First-principles data

ZrNbVB6 [P6mm] / PBE / bulk modulus K 267 GPa
SnZnCu2S4 [I-42m, no. 121] / r²SCAN / bulk modulus K 77 GPa; vs measured: SnZnCu2S4 (ordered kesterite, I-4): bulk modulus = 74 GPa (300 K, high-pressure powder XRD)
AgMg2 [Pnma, no. 62] / PBE / bulk modulus K 51 GPa
KGeBr3 [Cmcm, no. 63] / r2SCAN+rVV10 / bulk modulus K 27 GPa
TiGdSi2 [Pmn2_1, no. 31] / PBE / bulk modulus K 106 GPa
Bi2InPd2 [I4/mmm, no. 139] / r²SCAN / bulk modulus K 59 GPa
alpha-LiSiON / PBE / bulk modulus K 103 GPa
ReAlO4 [P2/c, no. 13] / r²SCAN / bulk modulus K 260 GPa
NiCo5 [P4/mmm, no. 123] / r²SCAN / bulk modulus K 200 GPa
willemite-II Si3N4 [I-43d] / PBE / bulk modulus K 251 GPa; vs measured: Si3N4 (β, P63/m): bulk modulus = 225 GPa (ceramic, sintered with 2 wt% Al2O3 and 6 wt% Y2O3, over 99.5% dense)
PtAgTe4 [P-3m1, no. 164] / r2SCAN+rVV10 / bulk modulus K 74 GPa
Cu2Sc7Te2 [Imm2, no. 44] / r²SCAN / bulk modulus K 74 GPa
Pt2RhCe [P4/mmm, no. 123] / r²SCAN / bulk modulus K 189 GPa
LaZr2S4 [P2/m] / r²SCAN / bulk modulus K 81 GPa
OsWDy2B4 [Pmn2_1, no. 31] / PBE / bulk modulus K 200 GPa
NaI·H2O [Pmma] / r2SCAN+rVV10 / bulk modulus K 18 GPa